Calculated properties

1. delta-HfN, ε_biax = +2.4% in the (111) plane: SCAN N(E) within ~0.2 eV of EF 0.293 states/eV per atom, Fermi velocity averaged over the Fermi surface 11.05 10⁵ m/s
2. ordered AlTe0.5Se0.5 (space group R3m): rev-vdW-DF2 elastic stiffness c13 11.20 GPa, elastic stiffness c33 35.52 GPa, elastic stiffness c44 8.81 GPa, ν (Hill average) 0.254
3. InGaPSb (space group Pmm2), -2.4% biaxial strain in the (001) plane: PBE energy difference ΔE with respect to the unstrained lattice 8.713 meV per atom, direction-averaged in-plane stress σip (positive for tension) -2.094 GPa
4. Co5PdNi (space group Cm), ε_biax = -2% in the (001) plane: EAM (force field) average volume per atom 11.6 Å3/atom
5. Ti2VSe3Te3 (space group P3m1): rSCAN net magnetic moment μ 0.13 μB/atom
6. Li4AsH (space group I41/a): PBE+D3 (remark: without LO-TO splitting) top zone-centre optical mode 1014 cm^-1
7. hexagonal ZnTe (space group P63mc): GW (G₀W₀@PBE) calculated VBM–CBM gap 2.34 eV [experiment: ZnTe (P63mc): band gap = 2.3 eV (nanostructure, micro-photoluminescence of single nanowires at room temperature)]
8. ordered Hf0.8Zr0.2N (space group I4/m), ε_biax = -1.6% in the (001) plane: PET-OMAD-S (machine-learned potential) energy difference ΔE with respect to the unstrained lattice 12.49 meV per atom, direction-averaged in-plane stress σip (positive for tension) -11.19 GPa